{"formula": "Eu", "sg": "P63/mmc", "xc": "PBEsol+U", "volume [Å³/atom]": 43.9, "measured": "Eu (Im-3m): volume 48.86 Å³/atom (diffraction)"}
{"formula": "Ag2CdSnSTe3", "sg": "Cm", "case": "ordering with Cm symmetry, 67% of pairs unlike", "xc": "DFT-r2SCAN", "volume [Å³/atom]": 31.3}
{"formula": "CdTa2O6", "sg": "C2/m", "xc": "DFT-r2SCAN", "volume [Å³/atom]": 13.4}
{"formula": "C2H12B2N2", "sg": "P2_1/c", "case": "at p = 2 GPa", "xc": "PET-OMAD-S+D3(BJ) (machine-learned potential)", "volume [Å³/atom]": 6.2, "measured": "C2H12B2N2 (P21/c) at ambient pressure: volume 7.55 Å³/atom (100 K, diffraction)"}
{"formula": "Rb2SiSb2", "sg": "Ibam", "case": "+1% equibiaxial strain in (010)", "xc": "DFT-PBEsol", "volume [Å³/atom]": 38.7}
{"formula": "MgAu2Ga", "sg": "P6_3/mmc", "xc": "DFT-r2SCAN", "volume [Å³/atom]": 18.1, "measured": "volume 17.91 Å³/atom (297 K, diffraction)"}
{"formula": "CrB-type YGe", "xc": "r2SCAN+SOC", "volume [Å³/atom]": 22.7}
{"formula": "TiMoAs2", "sg": "Pmc2_1", "xc": "SOGGA", "volume [Å³/atom]": 16.0}
{"formula": "WIr2Ga", "sg": "P4/mmm", "xc": "DFT-PBEsol", "volume [Å³/atom]": 14.3}
{"formula": "CaPbY4O8", "sg": "F-43m", "xc": "DFT-HSE06", "volume [Å³/atom]": 16.3}
{"formula": "V2FeNi3", "sg": "P4/mmm", "xc": "DFT-PBEsol", "volume [Å³/atom]": 11.2}
{"formula": "NbAlN", "sg": "P4/nmm", "xc": "r2SCAN+rVV10", "volume [Å³/atom]": 12.3}
{"formula": "HfZrTi2O8", "sg": "Pm", "xc": "DFT-r2SCAN", "volume [Å³/atom]": 11.4}
{"formula": "Pd2Zn3", "sg": "P-3m1", "case": "+3% equibiaxial strain in (0001)", "xc": "DFT-PBEsol", "volume [Å³/atom]": 16.2}
{"formula": "MoS2", "sg": "P-6m2", "case": "+3% biaxial strain in the (0001) plane", "xc": "HSE06+D3", "volume [Å³/atom]": 19.1, "measured": "unstrained MoS2 (R3m): volume 17.61 Å³/atom (diffraction)"}
{"formula": "Pb3SnHgTe5", "sg": "R3m", "xc": "DFT-PBEsol", "volume [Å³/atom]": 31.6}
{"formula": "NbRu5CuAl5", "sg": "I-4m2", "xc": "r2SCAN+rVV10", "volume [Å³/atom]": 13.6}
{"formula": "γ-ZrH", "case": "+1.6% equibiaxial strain in (001)", "xc": "PET-MAD-S 1.6 (machine-learned potential)", "volume [Å³/atom]": 13.4, "measured": "unstrained ZrH (P42/mmc): volume 13.01 Å³/atom (diffraction)"}
{"formula": "FeIn3", "sg": "P4_2/mnm", "xc": "SevenNet-0 (machine-learned potential)", "remark": "doubtful: it relaxed to a cell whose proportions differ from the given one's by over 8%", "volume [Å³/atom]": 21.5}
{"formula": "Ge6STe5", "sg": "C2/m", "xc": "DFT-PBEsol", "volume [Å³/atom]": 24.4}
{"formula": "Cr3Hf4", "sg": "I4/mmm", "xc": "PET-OMat-S (machine-learned potential)", "volume [Å³/atom]": 17.5}
{"formula": "InAl2P2Sb", "sg": "Imm2", "xc": "DFT-r2SCAN", "volume [Å³/atom]": 24.8}
{"formula": "Sc5In4Ge", "sg": "P4/mmm", "case": "-3% biaxial strain in the (110) plane", "xc": "DFT-PBEsol", "volume [Å³/atom]": 20.2}
{"formula": "RhPd8", "sg": "I4/mmm", "case": "+2.25% biaxial strain in the (001) plane", "xc": "PET-OMAD-S (machine-learned potential)", "volume [Å³/atom]": 14.6}
{"formula": "NbZr2TiN2", "sg": "Amm2", "xc": "PET-OMat-S (machine-learned potential)", "volume [Å³/atom]": 14.7}
{"formula": "NbCu2Al6", "sg": "Fmmm", "xc": "MACE-MPA-0 (machine-learned potential)", "volume [Å³/atom]": 15.0}
{"formula": "MnIrCoGe", "sg": "F-43m", "xc": "PET-OMat-S (machine-learned potential)", "volume [Å³/atom]": 13.3}
{"formula": "Ca3CuN2O", "sg": "P4/mmm", "xc": "DFT (LDA)", "volume [Å³/atom]": 14.1}
{"formula": "W3MoO12", "sg": "Pmmm", "case": "-0.8% equibiaxial strain in (010)", "xc": "DFT-r2SCAN", "volume [Å³/atom]": 13.6}
{"formula": "Sr4Zr3O10", "sg": "I4/mmm", "case": "under uniaxial strain of +1% in the [100] direction", "xc": "DFT-HSE06", "volume [Å³/atom]": 14.8}
{"formula": "Au3Cu", "sg": "I4/mmm", "xc": "MACE-MPA-0 (machine-learned potential)", "volume [Å³/atom]": 16.7, "measured": "Au3Cu (Pm-3m): volume 17.07 Å³/atom (diffraction)"}
{"formula": "AgNi3Cu3Al", "sg": "R3m", "xc": "EAM (force field)", "volume [Å³/atom]": 13.2}